Computed values

| formula | symmetry | system | observed | method | result |
|---|---|---|---|---|---|
| ThRu₂B₂ | Fddd, orthorhombic | neutral V_Th defect, periodic cell with 30 atoms | - | PBEsol | density of states within about 0.4 eV of the Fermi level 0.383 states/eV per atom |
| B₃PSb₂ | P3m1, trigonal | +1% biaxial epitaxial strain on (0001), i.e. {111} referred to the cubic parent cell | - | PBEsol | theoretical widest gap near the Fermi level 0.458 eV; theoretical gap between filled and empty levels 0.458 eV |
| ordered In₀.₅Ga₀.₅As₀.₅Sb₀.₅ | R3m, rhombohedral | Cd_In defect, 1/7 substitution | - | PBE | substitution energy 0.54 eV |
| beta-MoSi2 | P6222 | neutral Si vacancy, 27-atom cell | - | r2SCAN | mean outward shift of the defect site's first shell of neighbours -0.040 Å; largest shift of a host atom 0.171 Å |
| ordered W₀.₅Mo₀.₅SeTe | P3m1, trigonal | neutral Mo_W defect (site 1 of 2), periodic cell with 36 atoms | - | B3LYP | theoretical widest gap near the Fermi level 1.330 eV; theoretical gap between filled and empty levels 1.330 eV |
| C14 YOs₂ | P6₃/mmc, hexagonal | - | - | vdW-DF | density of states within about 0.4 eV of the Fermi level 0.925 states/eV per atom |
| Hf₂PS₂Cl | Pm, monoclinic | - | - | PBE+D3(BJ) | formation energy -1.39 eV per atom |
| GaAl3N4 | Pmn21 | - | Al0.75Ga0.25N (alloy, wurtzite, P63mc): band gap 5.25 eV (film, 300 K, deep-UV photoluminescence) | PBEsol | theoretical widest gap near the Fermi level 3.336 eV; theoretical gap between filled and empty levels 3.336 eV |